Computed values

* In4P3As (space group P3m1): PBEsol+D3(BJ) average volume per atom 25.3 Å³ per atom
* rhombohedral Sb (space group R-3m), +1.5% biaxial strain in the (10-10) plane: PET-OMAD-S (machine-learned potential) (remark: without LO-TO splitting) maximum zone-center phonon frequency (no LO-TO splitting) 138 cm^-1; vs experiment: unstrained Sb (rhombohedral beta-antimony, R-3m): highest zone-centre phonon 150.1 cm⁻¹ (Raman microscopy)
* La2CdCu (space group P4/mmm), on the lattice of La2AgCu: HSE06 (remark: without LO-TO splitting) maximum zone-center phonon frequency (no LO-TO splitting) 117 cm^-1
* TiCrN2 (space group C2/m): r2SCAN computed Eg 0.00 eV
* Ca3ZnO4 (space group No. 65), -0.8% uniaxial strain along [001]: r2SCAN (remark: without LO-TO splitting) maximum zone-center phonon frequency (no LO-TO splitting) 530 cm^-1
* Cd2HgZnS4 (space group No. 160), +1% uniaxial strain along [1-100]: Stillinger-Weber (force field) lowest q = 0 optical phonon frequency ν_opt (minus sign if imaginary) 47.89 cm^-1
* chalcostibite CuSbS2, -1.5% biaxial strain in the (001) plane: PBEsol average volume per atom 19.7 Å³ per atom; vs experiment: unstrained CuSbS2 (Pnma): volume 20.70 Å³/atom (diffraction)
* Mn2Ge (space group No. 194), +1% biaxial strain in the (0001) plane, other dimensions held: PBEsol average DOS within approximately ±0.2 eV of the Fermi level 0.924 states/eV per atom, spin polarisation in the vicinity of the Fermi level -17.92 %, largest local spin magnetic moment μ_spin 2.268 Bohr magnetons, E(ε) − E(0) 3.216 meV/atom, mean in-plane normal stress in the tension-positive convention 4.356 GPa
* Sr2N2Cl (space group No. 15), -3% biaxial strain in the (001) plane: r2SCAN (remark: without LO-TO splitting) maximum zone-center phonon frequency (no LO-TO splitting) 1284 cm^-1
* Au3AgZn4 (space group No. 166), +3.38% shear strain between [0001] and [11-20]: HSE03 computed Eg 0.00 eV
* BaPb3Sb2O (space group No. 107): HSE06 highest Γ-point phonon frequency of the simulation cell 273.0 cm^-1
* HgAlSCl (space group No. 156): rVV10 average volume per atom 26.3 Å³ per atom
* Li2BeGeSe4 (space group No. 82): PBEsol C13 36.46 GPa, C33 52.21 GPa, C44 29.63 GPa, Poisson's ratio (Hill) 0.305, longitudinal acoustic velocity (polycrystalline average) 4.063 km/s, aggregate shear-wave velocity VS 2.153 km/s
* RbNa2AgO2 (space group No. 58): r2SCAN (remark: without LO-TO splitting) maximum zone-center phonon frequency (no LO-TO splitting) 562 cm^-1
* TaW3 (space group P4/mmm): HSE06 average volume per atom 16.2 Å³ per atom
* K2Cu2SeTe (space group No. 187): OFR2 enthalpy of formation -0.66 eV atom⁻¹
* TiN (space group No. 187): AM05+SOC average DOS within approximately ±0.2 eV of the Fermi level 0.756 states/eV per atom, largest local spin magnetic moment μ_spin 0.331 Bohr magnetons, maximum absolute m_orb over all atomic sites 0.007 Bohr magnetons
* HfSn2S5Se (space group No. 8), -4.5% uniaxial strain along [001]: MS1 computed Eg 0.96 eV
* FePt4Ni4 (space group I4/mmm): BLYP total magnetic moment per atom 0.74 Bohr magnetons per atom
* alpha-SnS, -1% biaxial strain in the (100) plane: AM05 computed Eg 0.77 eV; vs experiment: unstrained SnS (alpha-SnS, orthorhombic Pnma): band gap 1.05 eV
* V2S (space group No. 129): r²SCAN+D3(BJ) average volume per atom 13.8 Å³ per atom
* LiScSTe (space group No. 156): LDA (VWN) harmonic average of the effective mass of holes over crystal directions 0.297 m0
* ScGaAlN3 (space group No. 107), -0.8% uniaxial strain along [001]: vdW-DF-C09 computed minimum direct energy gap 0.776 eV
* FeB-type HfSi: OFR2 average volume per atom 16.7 Å³ per atom; vs experiment: volume 16.97 Å³/atom (diffraction)